crystal	symmetry	system	method	remark	vacuum work function [eV]	expt.
Mg3ZnAl	C2/m	(110) surface, 4.2 Å film	r2SCAN+D3(BJ)	-	3.5	-
rhombohedral V2AlC (11-20)	R3m, No. 160	t_film = 8.6 Å	DFT-LDA	-	4.1	-
orthorhombic HfRuSi (010)	Pnma, No. 62	t_film = 6.1 Å	HSE06 hybrid DFT	-	4.5	-
monoclinic 1T'-WTe2	-	2D form, number of layers: 1	rVV10	-	4.6	WTe2 (Pmn21): work function 4.9 eV ((001) face, laser ARPES)
tetragonal AgCu3 (110)	P4/mmm, No. 123	t_film = 7.6 Å	DFT-LDA	-	4.6	-
cubic YRuRhSn (110)	F-43m, No. 216	t_film = 4.6 Å	DFT-LDA	-	3.5	-
monoclinic Pd2In (110)	C2/m, No. 12	t_film = 3.7 Å	GGA-PBEsol	-	4.4	-
Y5Ag	P4/mmm	(110) surface, 7.5 Å film	r2SCAN meta-GGA	-	2.9	-
tetragonal MgAg2Cu (100)	I-4m2, No. 119	t_film = 3.9 Å	HSE06 hybrid DFT	doubtful	3.9	-
CaMgPt2Al	-	film, in (100) orientation,, ≈10 Å thick, Al → In substitution at the outermost Al sites	vdW-DF3-opt1	-	4.0	-
tetragonal ScTi2PtN (100)	I4/mcm, No. 140	t_film = 8.5 Å	r2SCAN meta-GGA	-	3.0	-
tetragonal Cu2Ge (001)	P4/nmm, No. 129	t_film = 11.9 Å	r2SCAN meta-GGA	-	4.7	-
trigonal ordered CaCu2Si0.5Ge0.5 (10-10)	P-3m1, No. 164	t_film = 10.6 Å	r2SCAN meta-GGA	-	3.5	-
rhombohedral Sr2NiCu (11-20)	R3m, No. 160	t_film = 4.2 Å	r2SCAN meta-GGA	-	2.9	-
tetragonal Ti2TaMn (110)	P4/mmm, No. 123	t_film = 4.2 Å	TM	-	4.3	-
tetragonal V7Si (100)	I4/mmm, No. 139	t_film = 10.5 Å	BEEF-vdW	-	4.7	-
MgYPt2	-	film, in (110) orientation,, ≈7 Å thick, Mg → Cd substitution at the outermost Mg sites	HSE03+SOC	doubtful	4.0	-
orthorhombic Zr3Ga5 (100)	Cmcm, No. 63	t_film = 8.8 Å	HISS	-	4.0	-
monoclinic Ti3Se4 (010)	C2/m, No. 12	t_film = 6.9 Å	GGA-PBEsol	-	4.9	-
Nb2CrMn	Fm-3m	(110) surface, 10.8 Å film	MGGAC	-	4.6	-
YRh4Ga2Al	R-3m	(10-10) surface, 3.7 Å film	r2SCAN meta-GGA	-	4.0	-
tetragonal CaTi2Ga4 (100)	I4/mmm, No. 139	t_film = 10.2 Å	r2SCAN meta-GGA	-	4.5	-
AlSn4	-	film, in (001) orientation,, thickness: approx. 13 Å	HSE06 hybrid DFT	-	4.3	-
MgPd5Ag4	P4/mmm	(101) surface, 12.3 Å film	r2SCAN meta-GGA	doubtful	4.4	-
trigonal ordered Ba0.5Sr0.5PdP (11-20)	P-3m1, No. 164	t_film = 4.1 Å	mBEEF	-	2.5	-
trigonal ordered In0.5Ga0.5S0.5Te0.5	P-3m1, No. 164	2D form, 3L	DFT-LDA	doubtful	5.3	-
half-Heusler MgPdSb	F-43m	(110) surface, 11.1 Å film	r2SCAN+SOC	-	4.4	-
rhombohedral Zr3TaSe8	R-3m, No. 166	2D form, number of layers: 1	r2SCAN+rVV10	-	5.1	-
monoclinic Pt2Pd2Sn (110)	C2/m, No. 12	t_film = 10.2 Å	r2SCAN+SOC	-	4.8	-
rhombohedral MgLaSc2Pd4 (11-20)	R-3m, No. 166	t_film = 9.1 Å	r2SCAN meta-GGA	-	3.5	-
monoclinic FeCo4Ni8 (110)	C2/m, No. 12	t_film = 9.5 Å	GGA-PBEsol	-	4.6	-
CrB-type ScSi (100)	Cmcm, No. 63	t_film = 7.9 Å	HSE06 hybrid DFT	-	4.1	-